First-principles data

At the DFT-HSE06 level, Rb$_{2}$CrBr$_{4}$ (No. 139) (remark: doubtful) shows a calculated band-gap energy of 0.82 eV.
At the DFT-HSE06 level, InAl$_{3}$N$_{3}$P (No. 6) ((001) in-plane biaxial strain of -1.5%) shows a calculated band-gap energy of 0.67 eV.
At the SG4 level, HfIn3 (Fmmm) shows a calculated band-gap energy of 0.00 eV.
According to HLE17, InTaO$_{4}$ (No. 109) has a calculated band-gap energy of 2.98 eV.
According to DFT-HSE06, K$_{3}$Sc$_{3}$Se$_{2}$STe$_{3}$ (No. 8) has a calculated band-gap energy of 1.66 eV.
At the DD-RSH-CAM level, SO$_{3}$ (No. 14) (strained +3% in shear between [001] and [010]) shows a calculated band-gap energy of 10.91 eV.
At the evGW0@r²SCAN level, HgAlSbTe (No. 160) shows a calculated band-gap energy of 1.02 eV.
At the HSE03 level, Cd$_{2}$Mn$_{2}$SeTe$_{3}$ (No. 156) (same cell size and shape as Cd$_{2}$Zn$_{2}$SeTe$_{3}$) shows a calculated band-gap energy of 1.28 eV.
According to DFT-HSE06, Ca$_{3}$SnF$_{2}$ (No. 63) (under biaxial strain of +1.6% in the (001) plane, other dimensions fixed) has a calculated band-gap energy of 1.49 eV.
At the HSEsol level, Ti (No. 191) (-1.5% strain applied along the [0001] axis) shows a calculated band-gap energy of 0.00 eV. When unstrained Ti (P63/mmc) is measured, the band gap is 0 eV (a metal, no gap).
According to DFT (LDA), AlPt (No. 123) has a calculated band-gap energy of 0.00 eV. As measured, AlPt (P213) has a band gap of 0 eV (a metal, no gap).
According to M06-SX, ScBi3Se2Te4 (Pm) has a calculated band-gap energy of 1.30 eV.
At the HSE03 level, Cu$_{2}$Te$_{2}$S (No. 12) ((001) in-plane biaxial strain of +3%) shows a calculated band-gap energy of 0.00 eV.
At the r²SCAN+SOC level, NbAuPd (No. 67) shows a calculated band-gap energy of 0.00 eV.
At the DFT-r2SCAN level, Cd$_{3}$MgSTe$_{3}$ (No. 160) shows a calculated band-gap energy of 0.94 eV.
At the evGW0@r²SCAN level, Mg$_{3}$Zn$_{2}$STe$_{4}$ (No. 8) shows a calculated band-gap energy of 3.25 eV.